First-principles data

| formula | space group | system | theory | remark | result | measured |
|---|---|---|---|---|---|---|
| Ti6Ni16Ge7 | Fm-3m | - | DFT (r2SCAN) | - | formation energy per atom -0.50 eV/atom | - |
| InNb3O9 | Cc | - | DD-r2SCANH with spin-orbit coupling | - | DD-r2SCANH minimum direct gap minus fundamental gap 0.00 eV | - |
| TaMo2 | I4/mmm | (105) face | DFT (r2SCAN) | - | specific surface energy 3.39 J/m² | - |
| NiGa2Se4 | I-4 | no spin | DFT (r2SCAN) | - | density ρ 5.34 g/cm³; cohesive energy per atom 3.40 eV/atom; N(EF) 1.161 per eV per atom | - |
| BaTe2O6 | Cmcm | - | hybrid DFT (HSE06) | - | calculated minimum direct energy gap 4.00 eV; calculated energy gap including spin-orbit interaction 3.43 eV | - |
| Ni5Be4Zn | P4/mmm | (001) face | PET-MAD, on structures that it relaxed and DFT didn't | on (001), next to Ni and Zn | dissociative adsorption energy of H2 with fragments on neighboring sites, relaxed and evaluated with a machine-learned potential -0.26 eV | - |
| lithium aluminum diselenide | I-42d | - | r2SCAN+rVV10 | - | density ρ 3.48 g/cm³; formation energy with respect to competing phases -92 meV atom⁻¹; cohesive energy per atom 3.94 eV/atom | - |
| Cu3Co9O16 | C222 | - | r2SCAN+U | - | volume 9.3 Å3/atom | - |
| Ta2Nb3 | I4/mmm | - | DFT (r2SCAN) | - | volume 18.0 Å3/atom | - |
| HfMoN | P4/nmm | - | r2SCAN+rVV10 | - | density ρ 12.23 g/cm³; formation energy with respect to competing phases 36 meV atom⁻¹; cohesive energy per atom 7.16 eV/atom; N(EF) 0.35 per eV per atom | - |
| Zn2Al2S5 | C2 | - | DFT (r2SCAN) | - | magnetization M 0.00 μ_B/atom | - |
| gold(III) phosphate | C2/c | - | hybrid DFT (HSE06) | - | Nv*K* (electrons, HSE06) 1; HSE06 electron effective mass along the lightest direction 3.86 m_0; maximum eigenvalue of the electron effective mass tensor at the HSE06 level 6.42 m_0; minimum vertical separation between the two lowest conduction bands near the CBM (HSE06) 0.31 eV; assured HSE06 conduction-band complexity factor 1; assured conduction-band density of states effective mass at the HSE06 level 4.15 m_0 | - |
| Bi2MgSnO6 | R3 | - | DFT (r2SCAN) | - | CB to CB+1 separation ΔE at the CBM k-point 1.28 eV; minimum energy spacing between the highest and second-highest valence bands near the band edge 0.13 eV; lowest hole effective mass in any crystal direction 3.22 m_0; highest hole effective mass in any crystal direction 3.40 m_0; depth of the highest opposite-spin valence state below the valence band maximum 0.00 eV; splitting between the top two valence bands at the VBM 0.14 eV | - |
| hcp thulium | P63/mmc | - | DFT (r2SCAN) | 4f moments left out | magnetization M 0.59 μ_B/atom | saturation moment per atom = 7.14 μB (low-temperature saturation magnetization) |
| CaIrSi2 | Cmcm | - | DFT (r2SCAN) | - | magnetization M 0.00 μ_B/atom | - |
| brownmillerite-type Ca2MnAlO5 | - | (010) face | DFT (r2SCAN) | on (010), next to Al and O | DFT-r2SCAN energy of side-by-side H2 dissociation products -0.75 eV | - |
| CaMg9Au2 | I41/amd | - | DFT (r2SCAN) | - | calculated energy gap 0.00 eV | - |
| Ca4Zr3V8WO32 | Cm | - | DFT (r2SCAN) | - | largest site-resolved magnetic moment 0.71 μ_B; volume magnetization μ0M 0.00 T; energy of the lowest non-ferromagnetic order relative to the ferromagnetic state -3 meV per magnetic atom | - |
| HgCd4Te5 | I-4 | - | DD-r2SCANH with spin-orbit coupling | - | DD-r2SCANH minimum direct gap minus fundamental gap 0.00 eV | - |
| chalcopyrite CdSiSb2 | - | (103) face | r2SCAN+rVV10 | - | specific surface energy 0.66 J/m² | - |
| Hf3Ta2Ge3 | P63/mcm | (10-12) face | DFT (r2SCAN) | - | specific surface energy 2.18 J/m² | - |
| BiHg8Cd7O16 | C2/m | - | hybrid DFT (HSE06) | - | magnetization M 0.00 μ_B/atom | - |
| YCoB5O10 | P21/c | neutral O vacancy | r2SCAN+U | - | change in total supercell magnetisation on introducing a vacancy 0.00 μ_B | - |
| Nb2MoO6 | P21/c | - | r2SCAN+rVV10 | - | magnetization M 0.00 μ_B/atom | - |